Computed values

Calculations on NdPO4 (P6222) with r2SCAN yield a wavenumber ν̃ of the most intense IR line of 1003 cm⁻¹, an integrated IR intensity (strongest peak) of 1805 km/mol, a summed IR intensity ΣI_IR of 4528 km/mol and a highest longitudinal-optic (LO) polar mode frequency of 1156 cm⁻¹.
With r2SCAN, we obtain for cerium copper antimonide (Ce<sub>3</sub>Cu<sub>3</sub>Sb<sub>4</sub>) (I-43d) (T/K = 300) a phononic part of the thermal conductivity of 2.6 W/m-K, a k<sub>L</sub> (no isotope scattering) of 2.6 W/m-K, a polycrystalline lattice thermal conductivity (100 nm grain size) of 1.9 W/m-K, a phonon thermal diffusivity of 1.5 mm²/s, a volumetric heat capacity at constant volume of 1.71 MJ/(m³ K) and a heat-capacity-weighted mean anharmonic linewidth relative to frequency (%) of 1.1. Measurements on it find a thermal conductivity of 1.6 W/(m K) (300 K, less the electrons' part).